r2SCAN+U gives trigonal CrPaTcO6 [P312, #149] a net magnetic moment of 0.00 μB per atom.
DD-r2SCANH with spin-orbit coupling predicts that rocksalt BaO [Fm-3m, #225] has a computed band gap of 4.14 eV. In experiments on it, the band gap is 4.2 eV (single crystal).
PBEsol+DMFT at 600 K predicts that orthorhombic LaCrO3 has a magnetic ions' share of the states at the poorer edge of the gap by DMFT, taken as 0 if there is no gap or a wide band sets it of 74 %.
G₀W₀@r2SCAN gives orthorhombic Ca3In2As4 [Pnnm, #58] (gap: G0W0, wavelength: 589, thickness: 500) a computed band gap by G0W0 to which the spectrum is moved of 1.07 eV.
PBEsol gives rhombohedral SnMo6S8 [R-3, #148] a bulk modulus of 88 GPa, a shear modulus of 35 GPa and a Young's modulus of 93 GPa. When it is measured, the bulk modulus is 84 GPa (high-pressure synchrotron powder diffraction).
r²SCAN predicts that Sr3Ti2Nb4O11 [P4/mmm] has a volume of 13.1 Å³ per atom.
r²SCAN predicts that tetragonal FeCo5Si2 [P4/mmm, #123] has a formation energy of -0.33 eV per atom.
r²SCAN gives cubic ZnRh2O4 [Fd-3m, #227] a volume of 11.0 Å³ per atom. Experiment gives it a volume of 11.12 Å³/atom (diffraction).
HSE06 gives monoclinic Ga2ZrBr6 [P2_1/c, #14] a computed least direct gap of 2.83 eV.
HSE06 predicts that tetragonal RbK4NaO3 [P4/nmm, #129] has a computed band gap of 3.16 eV.
r²SCAN predicts that monoclinic Ba(O2)3 [C2/c, #15] has a computed band gap of 0.48 eV.
r2SCAN+U predicts that Ni7In2Si8O26 [P1] has a density of 4.83 g/cm³ and an energy above competing phases of 44 meV/atom.
HSE06 gives monoclinic Ni5MnO8 [C2/m, #12] a band gap by HSE06 of 1.37 eV.
r²SCAN predicts that ZnSO4 [Pnma] has a density of 3.91 g/cm³, an energy above competing phases of -50 meV/atom and a cohesive energy of 4.20 eV/atom. In the lab, it shows a density of 3.883 g/cm³ (zinkosite, 298 K) and a cohesive energy of 2389 kJ/mol (atomisation enthalpy at 298 K).
PBE gives Mn3CoSi [P213] a volume of 11.4 Å³ per atom.
PBE predicts that hexagonal NbFeAs [P-62m, #189] (spin polarisation off) has a bulk modulus of 211 GPa.